At the MACE-MPA-0 (machine-learned potential) level, Al4 Co5 Ni1 (P4/mmm) (pressurized to 5 GPa) shows a volume of 11.2 Å³ per atom.
According to GAM, Mg1 Se5 Zn4 (I4/mmm) has a density of states within about 0.2 eV of the Fermi level of 0.242 states/eV per atom.
At the r2SCAN meta-GGA level, CuPt-ordered In2AsSb (pressurized to 4 GPa) shows a density of states within about 0.2 eV of the Fermi level of 0.017 states/eV per atom.
According to r2SCAN meta-GGA, TaRhNiZn (I-4m2) has a calculated band gap of 0.00 eV.
At the SCAN level, Cd3 Hg1 Se4 (R3m) shows a calculated smallest direct gap of 0.233 eV.
According to DFT (PBEsol), Pb2 S6 Sn3 Zn1 (C2/m) (remark: doubtful: the gap is so narrow that the bands may be inverted) has a hole mass (harmonic mean over directions) of 0.335 m_e.
According to HSE06+D3, C2H6Zn (P2_1/c) (pressurized to 2 GPa) (remark: doubtful: two programs disagree under rVV10) has a lattice constant b of 6.602 Å. In experiments on C2H6Zn (P21/c), b = 7.497 Å (single crystal, 150 K, single-crystal X-ray diffraction, on the paper's own axes).
According to r2SCAN+D3(BJ), TiSe2 (P63mc) (-3% biaxial strain in the (0001) plane) has a volume of 21.2 Å³ per atom. Experiment gives unstrained TiSe2 (P-3m1) a volume of 21.60 Å³/atom (diffraction).
According to GFN1-xTB (tight binding), InAl7N2P6 (Pmm2) (+1.2% uniaxial strain along [010]) has an energy relative to the unstrained cell of 0.785 meV/atom and a uniaxial stress, positive in tension of 1.000 GPa.
According to HSE06 hybrid DFT, GeSe (germanium selenide) (P6_3/mmc) (pressurized to 1 GPa) has a density of states within about 0.2 eV of the Fermi level of 0.113 states/eV per atom.
According to r2SCAN+rVV10, cubic barium ruthenate (pressurized to 12 GPa) has a net magnetic moment of 0.44 μB per atom. As measured, BaRuO3 (3C cubic perovskite, Pm-3m) at ambient pressure has a saturation moment per atom of 0.16 μB.
According to v2-sregTM, As1 Co2 Ni9 (P4/mmm) (-2.4% isotropic strain within the (001) plane) has a density of states within about 0.4 eV of the Fermi level of 1.036 states/eV per atom, a spin polarisation near the Fermi level of -59.82 % and a largest spin moment on one atom of 1.866 μB.
At the r2SCAN meta-GGA level, Al2 In3 N7 Sc2 (I4mm) shows a mean electron effective mass of 0.30 electron masses.
At the AM05 level, ilmenite-type calcium stannate shows a shear modulus (Hill average) of 55.55 GPa, a Young's modulus (Hill average) of 144.8 GPa, an elastic constant C11 of 231.2 GPa, an elastic constant C12 of 116.3 GPa and an elastic constant C13 of 70.45 GPa. In experiments on CaSnO3 (Pnma), the shear modulus is 89.3 GPa (powder, ultrasonic interferometry).
At the MACE-MPA-0 (machine-learned potential) level, Co4 Mn1 Pd4 (I4/mmm) (using the MnCo4Ni4 cell parameters) shows an elastic constant C44 of 200.7 GPa, a Poisson's ratio (Hill average) of 0.345, a longitudinal speed of sound in a polycrystal of 7.316 km/s, a transverse speed of sound in a polycrystal of 3.555 km/s and an elastic Debye temperature of 531.8 K.
According to r2SCAN-L, Pd3 V1 (Pm-3m) has a density of states within about 0.2 eV of the Fermi level of 0.977 states/eV per atom, a spin polarisation near the Fermi level of 74.41 % and a largest spin moment on one atom of 1.537 μB.
At the r2SCAN-L level, Ge1 Mo1 N4 Na2 (I-4) shows a calculated band gap of 1.75 eV.
According to DFT (PBEsol), Au1 Ga1 Zr1 (P6_3/mmc) has a lowest optical phonon at the zone centre (negative if imaginary) of -59.34 cm⁻¹.
According to r2SCAN meta-GGA, 4H-silicon carbide (sheared by +2.4% between the [1-100] and [0001] axes) has a hole mass (harmonic mean over directions) of 0.631 m_e, an energy relative to the unstrained cell of 3.210 meV/atom and a shear stress of 4.147 GPa. When unstrained SiC (4H, P63mc) is measured, the hole mass is 1 m_e (density-of-states).
According to r2SCAN meta-GGA, Cu2 Ni1 Ti1 (P2_1/m) has a volume of 12.4 Å³ per atom.
According to HSE06 hybrid DFT, Ru7 Ti2 (Fmmm) (under uniaxial strain of +0.5% in the [001] direction) has a volume of 14.4 Å³ per atom.
According to HSE06 hybrid DFT, Ba1 Fe1 O6 Se1 (P312) has a formation energy of -1.47 eV per atom.
According to DSH, Ca3As2 (calcium arsenide) (P6_3/mmc) has a calculated band gap of 2.27 eV.
According to DFT (PBEsol), Fe3 Ga1 Mn2 S8 (R-3m) has a lowest optical phonon at the zone centre (negative if imaginary) of 59.75 cm⁻¹.